DFT results

cubic ScBa2AsO6 (space group #225) by rMS-RPBEl → calculated largest Eg near the Fermi energy 3.207 eV, calculated energy of the lowest unoccupied state relative to the highest occupied state 3.207 eV
hexagonal AlAgO2 (space group #194), gold substitutional on aluminum (Au(Al)), 1 in 8 by hybrid DFT (HSE06) → calculated largest Eg near the Fermi energy 0.970 eV, calculated energy of the lowest unoccupied state relative to the highest occupied state 0.000 eV [expt.: undoped AlAgO2 (β, cristobalite type): band gap 2.95 eV]
In3AlO6 (space group P-6m2), neutral Al-on-In antisite (5-fold site), 30-atom cell by DFT (r2SCAN) → calculated largest Eg near the Fermi energy 1.895 eV, calculated energy of the lowest unoccupied state relative to the highest occupied state 1.895 eV
monoclinic NbTeBr3 (space group #13) by HISS → calculated largest Eg near the Fermi energy 1.964 eV, calculated energy of the lowest unoccupied state relative to the highest occupied state 1.964 eV
tetragonal Bi3Mg4Rb (space group #123), barium substitutional on rubidium (Ba(Rb)), 1 in 4 by hybrid DFT (HSE06) → calculated largest Eg near the Fermi energy 0.693 eV, calculated energy of the lowest unoccupied state relative to the highest occupied state 0.000 eV
chalcopyrite CdSiAs2 (space group I-42d) by DFT (LDA) → calculated largest Eg near the Fermi energy 0.444 eV, calculated energy of the lowest unoccupied state relative to the highest occupied state 0.444 eV [expt.: band gap 1.6 eV]
rhombohedral AlB4P3As2 (space group #160) by hybrid DFT (HSE06) → calculated largest Eg near the Fermi energy 0.972 eV, calculated energy of the lowest unoccupied state relative to the highest occupied state 0.972 eV
gamma-GaSe (space group R3m), Ir substituting for Se (site 1 of 2), 1 in 14 by hybrid DFT (HSE06) → calculated largest Eg near the Fermi energy 1.495 eV, calculated energy of the lowest unoccupied state relative to the highest occupied state 0.000 eV [expt.: undoped GaSe (R3m): band gap 2.0 eV]